{"formula": "MgCdSi2P4", "sg": "I-4, tetragonal", "xc": "PET-OMat-S (machine-learned potential)", "formation enthalpy [eV per atom]": -0.33}
{"formula": "Ba2GeS4", "sg": "Ama2, orthorhombic", "lab value": "Ba2GeS4 (Pnma): volume = 26.92 Å³/atom (diffraction)", "xc": "r2SCAN meta-GGA", "V/N [Å3/atom]": 29.3}
{"formula": "TaCr2", "sg": "Fd-3m, cubic", "case": "[111] axis strained uniaxially by +1%", "xc": "r2SCAN meta-GGA", "D(E) averaged from about 0.2 eV below to about 0.2 eV above E_F [states/eV per atom]": 0.857, "strain energy per atom [meV/atom]": 1.086, "uniaxial stress (+ tensile, − compressive) [GPa]": 2.558}
{"formula": "LiScRhAs", "sg": "F-43m", "xc": "DFT (PBEsol)", "harmonic mean of the directional hole effective masses [m0]": 0.327, "VRH shear modulus G [GPa]": 54.31, "VRH-averaged elastic modulus E [GPa]": 142.4, "elastic modulus C11 [GPa]": 164.6, "elastic modulus C12 [GPa]": 106.2}
{"formula": "AlSBr", "sg": "Pmn21, orthorhombic", "xc": "r2SCAN+D3(BJ)", "calculated E_g (direct) [eV]": 3.191}
{"formula": "AgBiF4", "sg": "I41/amd, tetragonal", "case": "under biaxial strain of +2.4% in the (001) plane, other dimensions fixed", "xc": "PET-MAD-S 1.6 (machine-learned potential)", "remark": "without LO-TO splitting", "highest optical phonon frequency at Γ [cm⁻¹]": 407}
{"formula": "CsKCa2As2", "sg": "P4mm, tetragonal", "xc": "HSE06 hybrid DFT", "calculated E_g (direct) [eV]": 2.191}
{"formula": "Pt3ZnGa2", "sg": "P4/mmm, tetragonal", "xc": "DFT (PBEsol)", "V/N [Å3/atom]": 14.5}
{"formula": "NiLi7", "sg": "Fm-3m, cubic", "xc": "PET-OMat-S (machine-learned potential)", "remark": "without LO-TO splitting", "highest optical phonon frequency at Γ [cm⁻¹]": 471}
{"formula": "Zn3Ga3Sb2AsS3", "sg": "Cm, monoclinic", "xc": "r2SCAN+D3(BJ)-ATM", "harmonic mean of the directional hole effective masses [m0]": 0.173, "E_mix (ref. ZnGaAsS and ZnGaSbS, both R3m) [meV/atom]": 2.791}
{"formula": "half-Heusler TiCoSb", "sg": "F-43m", "case": "-0.75% biaxial strain in the (001) plane", "xc": "AM05", "remark": "doubtful", "electron effective mass [m0]": 2.11}
{"formula": "AlGaTe3", "sg": "Cc, monoclinic", "xc": "DFT-LDA", "electron effective mass [m0]": 0.26}
{"formula": "Ag2HgSnTe4", "sg": "I-42m, tetragonal", "xc": "PET-OMat-S (machine-learned potential)", "V/N [Å3/atom]": 35.0}
{"formula": "Hf3TaPd2Si4", "sg": "Cm, monoclinic", "xc": "DFT (PBEsol)", "formation enthalpy [eV per atom]": -0.86}
{"formula": "SrAl2Te4", "sg": "I422, tetragonal", "case": "under biaxial strain of -2.25% in the (001) plane, other dimensions fixed", "xc": "r2SCAN meta-GGA", "static relative permittivity": 10.8}
{"formula": "BaSr3In4N4", "sg": "I4mm", "xc": "r2SCAN meta-GGA", "crystal density [g cm⁻³]": 5.850, "average nearest-neighbor distance [Å]": 2.249, "lattice parameter a [Å]": 5.576, "c-axis lattice parameter [Å]": 16.72, "mean interatomic distance between strontium and its 5 nearest neighbouring atoms [Å]": 2.754, "mean interatomic distance between barium and its 5 nearest neighbouring atoms [Å]": 2.764}